revTPSS run on ordered ZrGe0.5Si0.5O4 [Imm2] finished: volume = 10.9 Å³ per atom
MACE-MPA-0 (machine-learned potential) run on NbBiO4 [Cmmm] finished: volume = 14.7 Å³ per atom; vs experiment: NbBiO4 (P-1): volume 13.55 Å³/atom (diffraction)
DFT (PBEsol) run on Nb4CN3 [P-6m2] finished: volume = 10.8 Å³ per atom
DFT (PBE) run on Ni20MnSc2C6 [Fm-3m] finished: volume = 9.9 Å³ per atom
DFT (r2SCAN) run on ordered Hf0.25Ti0.75N [C2/m], under biaxial strain of -3% in the (100) plane finished: volume = 9.7 Å³ per atom
PET-OMat-S (machine-learned potential) run on VWO5 [I4mm] finished: volume = 17.5 Å³ per atom
DFT (PBE) run on HfPbLa2O6 [R-3], at 3 GPa finished: volume = 16.0 Å³ per atom
rev-vdW-DF2 run on ordered Sn0.25Ge0.75S0.5Se0.5 [Pm] finished: volume = 23.2 Å³ per atom